{"formula": "Fe2CoPt2Ni3", "sg": "Pmmm", "case": "at 8 GPa", "xc": "DFT-PBEsol", "volume [Å³ per atom]": 11.6}
{"formula": "BaMnOsO6", "sg": "P312", "xc": "DFT-PBEsol", "volume [Å³ per atom]": 14.1}
{"formula": "La4AsTe7", "sg": "P-4m2", "xc": "SevenNet-0 (machine-learned potential)", "volume [Å³ per atom]": 31.2}
{"formula": "C26H8Br2F14N2O4", "sg": "P-1", "xc": "rVV10", "volume [Å³ per atom]": 11.3, "measured": "volume = 11.57 Å³/atom (100 K, diffraction)"}